DFT results

The (11-20) surface of RhCo in R-3m (6.5 Å film) was studied in DFT (PBEsol), where its surface formation energy equals 2.64 J m⁻².
Within optB86b-vdW, cubic barium tin oxide in Pm-3m is found to have a bulk modulus B of 146 GPa. Experiment gives BaSnO3 (Pm-3m) a bulk modulus of 145.8 GPa (polycrystal, 95% dense, ultrasonic pulse-echo).